When Ba7Ge(BO3)6 (R-3) (at 600 K) is calculated with r2SCAN, the median mean free path (MFP) of heat-conducting phonons is 8.3 nm, the median group velocity of heat-carrying phonons is 2.0 km s⁻¹ and the median τ of heat-carrying phonons is 3.6 ps.
We ran r2SCAN on the 2p core orbital of zinc in ZnInGaO$_4$ (R3m) (reference: zinc, in space group 194) and found that its binding energy relative to the valence band maximum is 1019.46 eV, its binding energy shift ΔE$_B$ is -2.34 eV, its initial-state BE shift is -4.50 eV and its BE shift due to core-hole screening is 2.16 eV.
When AsOF (P2$_1$) is calculated with r2SCAN+rVV10 and r2SCAN, the effective e$_{33}$ along the optimum direction is 0.54 C m⁻², the highest longitudinal piezoelectric charge constant d is 15.8 pC/N, the largest piezoelectric shear constant d is 24.0 pC/N, the hydrostatic piezoelectric strain coefficient (magnitude) is 15.4 pC/N, the longitudinal piezoelectric g constant maximised over direction is 236 mV m/N and the maximum thickness-mode electromechanical coupling coefficient k_t² is 8.9 %.
We ran r2SCAN on Zn$_2$MnPd$_2$O$_8$ (C2/m) and found that its mean atomic volume is 10.9 A^3/atom.
When HP3-SiS$_2$ (at a temperature of 600 K) is calculated with r2SCAN, the size of cubic forces relative to harmonic forces in per cent for classical thermal motion is 21, the % of heat-carrying phonon scattering from 4ph processes is 18 and the wave-like tunneling share of κ$_L$ in percent is 3.
When SrCaMgAs$_2$ (Cmc2$_1$) is calculated with r2SCAN + SOC, the Seebeck coefficient at zero doping and 600 K with 1/τ(E) ∝ DOS(E) is -393 μV/K and the Seebeck coefficient at zero doping and 900 K with 1/τ(E) ∝ DOS(E) is -362 μV/K.
When Bi$_4$O$_7$ (P$\bar{1}$) (at a temperature of 300 K) is calculated with r2SCAN, the lattice thermal conductivity along the a axis within a single 100 nm grain is 0.92 W/mK, the b-axis κ$_{ph}$ within one 100 nm crystallite is 0.85 W/mK and the c-axis lattice thermal conductivity of a single 100 nm grain is 1.2 W/mK.
When holes in the valence band of TmCuPb (P6$_3$mc) is calculated with r2SCAN + SOC (remark: The undoped crystal's own electrons and holes change the coefficient by 10 μV/K or more up to 10²⁰ per cm³ at 300 K, up to 10²¹ at 600 K and up to 10²¹ at 900 K, and the second set's often at heavier doping and lower temperature too. Those values, of which some even have their sign reversed, hang on the overlap, and on giving electrons and holes the same relaxation time. r2SCAN can close a real gap. In the DFT code and without spin-orbit coupling, HSE06 gives these bands no gap), the peak τ-scaled power factor σS²/τ at 300 K is 0.091 ×10¹⁰ W/(m K² s), the peak τ-scaled power factor σS²/τ at 600 K is 0.10 ×10¹⁰ W/(m K² s) and the peak τ-scaled power factor σS²/τ at 900 K is 0.12 ×10¹⁰ W/(m K² s).
When electrons in CsCdBr3 (P63/mmc) is calculated with r2SCAN + SOC, the 300 K Seebeck coefficient when doped to 1e+18 carriers per cubic centimeter is -360 μV/K, the 300 K Seebeck coefficient when doped to 1e+19 carriers per cubic centimeter is -175 μV/K, the 300 K Seebeck coefficient when doped to 1e+20 carriers per cubic centimeter is -48 μV/K and the 300 K Seebeck coefficient when doped to 1e+21 carriers per cubic centimeter is -34 μV/K.
We ran HSE06 on MnSiO$_3$ (Pbcn) and found that its high-frequency relative permittivity is 2.99, its n is 1.73, its n$_{max}$ − n$_{min}$ is 0.006, its reflectance R (hν < E$_g$) is 0.071 and its electronic part of the polarisability (α$_{el}$) is 5.55 Å³ per formula unit. Measurements on MnSiO3 (rhodonite, P-1) find a refractive index of 1.73 (at 589 nm, anisotropic crystal) and a size of the birefringence of 0.014 (at 589 nm).
We ran r2SCAN on NaBaScSi$_2$O$_7$ (P2$_1$/m) and found that its ΔE$_{hull}$ is 0.0 meV atom⁻¹, its crystal binding energy relative to isolated atoms is 6.23 eV/atom and its mass density is 3.87 g cm⁻³.
We ran r2SCAN on LaFeSi (P4/nmm) and found that its relative volume increase due to zero-point motion is 0.43 % of volume, its average atomic volume at 300 K is 20.89 A^3/atom, its ρ(300 K) is 5.90 g cm⁻³, its B$_{static}$ is 61 GPa, its inverse compressibility at 0 K is 60 GPa and its inverse compressibility at 300 K is 57 GPa.
We ran r2SCAN + SOC on n-type carriers in SrLa$_3$MgAlO$_8$ (Amm2) and found that its 900 K Seebeck coefficient when doped to 1e+18 carriers per cubic centimeter is -574 μV/K, its 900 K Seebeck coefficient when doped to 1e+19 carriers per cubic centimeter is -377 μV/K, its 900 K Seebeck coefficient when doped to 1e+20 carriers per cubic centimeter is -189 μV/K and its 900 K Seebeck coefficient when doped to 1e+21 carriers per cubic centimeter is -56 μV/K.
We ran r2SCAN + SOC on n-type carriers in Tl$_3$VO$_4$ (Imm2) and found that its 300 K Seebeck coefficient when doped to 1e+18 carriers per cubic centimeter is -672 μV/K, its 300 K Seebeck coefficient when doped to 1e+19 carriers per cubic centimeter is -475 μV/K, its 300 K Seebeck coefficient when doped to 1e+20 carriers per cubic centimeter is -285 μV/K and its 300 K Seebeck coefficient when doped to 1e+21 carriers per cubic centimeter is -116 μV/K.
We ran r2SCAN+rVV10 on tetragonal BiOBr (at a temperature of 300 K) and found that its median mean free path (MFP) of heat-conducting phonons is 20 nm, its median group velocity of heat-carrying phonons is 1.8 km s⁻¹ and its median τ of heat-carrying phonons is 11 ps.
We ran r2SCAN on InSb(P2O7)2 (Pna21) and found that its ω$_{LO}$,max is 1301 1/cm.
When Ca2Li3Se6U (C2/m) is calculated with r2SCAN, the avg. on-site spring constant k of Li is 15 N/m, the avg. on-site spring constant k of Ca is 85 N/m, the avg. on-site spring constant k of U is 237 N/m and the avg. on-site spring constant k of Se is 86 N/m.
When Tm2Ti2O7 (Fd-3m) is calculated with r2SCAN, the thulium phonon band centre is 104 1/cm, the titanium phonon band centre is 281 1/cm and the oxygen phonon band centre is 427 1/cm.
When Ta$_4$CN (C2/m) is calculated with r2SCAN (remark: without LO-TO splitting), the maximum zone-center phonon frequency (no LO-TO splitting) is 663 1/cm.
When Zr2Te (Pnma) is calculated with r2SCAN, the zirconium phonon band centre is 150 1/cm and the tellurium phonon band centre is 140 1/cm.
When LiFeAs (P4/nmm) is calculated with r2SCAN, the first moment of the normalized phonon density of states is 209 1/cm, the Debye temperature from the mean phonon frequency is 400 K, the width of the largest phonon bandgap is 16 1/cm, the zero-point vibrational energy (ZPVE) is 38.8 meV atom⁻¹ and the constant-volume specific heat capacity at 298 K is 0.495 J g⁻¹ K⁻¹. Experiment gives it a Debye temperature of 310 K (single crystal, calorimetric, T^3 term of normal-state heat capacity in 9 T).
When K$_2$AuPO$_4$ (P2$_1$/m) (at a temperature of 300 K) is calculated with r2SCAN, the frequency ω at which the normalized cumulative κ$_L$ reaches 50% is 30 1/cm and the frequency ω at which the normalized cumulative κ$_L$ reaches 90% is 125 1/cm.
When Hf2InC MAX phase (P63/mmc) is calculated with r2SCAN, the Drude plasma frequency in the a direction is 4.9 eV and the plasma energy along the c axis is 2.1 eV.
When YZn$_{12}$ (I4/mmm) is calculated with r2SCAN, the electron-phonon resistivity at 300 K is 10.0 μΩ cm.